Calculations on the (001) surface of BaSi (Cmcm) (16.4 Å film) with PBE yield a work function of 2.44 eV. With PBEsol, we obtain for a neutral Sn vacancy in SnSi4C5 (P3m1) (40-atom cell, from the pure elements) a formation energy of 4.22 eV. Calculations on the V_{Ti}⁰ defect in TiIrO₄ (Cmmm) (24 atoms per supercell) with PW91 yield a density of states within about 0.4 eV of the Fermi level of 0.524 states/eV per atom. Calculations on Y₂CO (R-3m) with r2SCAN yield a volume of 15.3 Å³ per atom. Calculations on the (010) surface of CdHg2Te3 (Imm2) (20.7 Å film) with PBEsol yield a mean distance to the nearest neighbour of 2.789 Å, a distance between the film's outermost nuclei of 18.79 Å and a shortest distance between two atoms of 2.760 Å. Calculations on the V_{Rh}⁰ defect in Rh₂O₃ (R-3c) (supercell of 40 atoms, under rhodium-rich conditions) with r2SCAN yield a formation energy of 1.86 eV. With PBE, we obtain for huntite-type YFe₃B₄O₁₂ (R32) (remark: not the ground state) a lattice constant a of 9.640 Å and a lattice constant c of 7.648 Å. With PBEsol, we obtain for TiIn (Imma) a density of states within about 0.4 eV of the Fermi level of 0.851 states/eV per atom, a Drude plasma energy (mean over directions) of 2.948 eV and a resistivity times mean free path, ρλ (mean over directions) of 19.05 10⁻¹⁶ Ω m². With SevenNet-l3i5 (machine-learned potential), we obtain for Au₄Al₇Ga (P-43m) a volume of 18.7 Å³ per atom. With PBE+D3(BJ), we obtain for a 2D sheet of 1T-TiSe₂ (3-layer slab) a cleavage energy of 0.60 J/m². Calculations on cuprite-type Ag₂O (111) (t_film = 5.4 Å) with r2SCAN yield an ionization potential of 5.40 eV. Calculations on Th₂Ag (101) (I4/mcm) (t_film = 11.3 Å) with PBEsol yield a work function of 3.37 eV. Calculations on Sc₂TiSiO₇ (010) (Cm) (t_film = 4.3 Å) with PBEsol yield a mean distance to the nearest neighbour of 1.771 Å, a distance between the film's outermost nuclei of 3.112 Å and a shortest distance between two atoms of 1.618 Å. Calculations on a 2D sheet of VSSe (P6₃mc) (2-layer slab) with PW91 (remark: doubtful) yield a work function of 5.53 eV. With PBE+D3(BJ), we obtain for a (001) slab of LiBr (~14 Å thick) a computed smallest direct gap of 5.015 eV. Calculations on monoclinic MoTe₂ with PET-MAD-S 1.6 (machine-learned potential) (remark: doubtful: it includes the strain energy of another functional's geometry) yield a formation energy of -0.29 eV per atom. As measured, it has a formation enthalpy of -0.2902 eV/atom (powder, 298.15 K, quoted from O'Hare and Hope).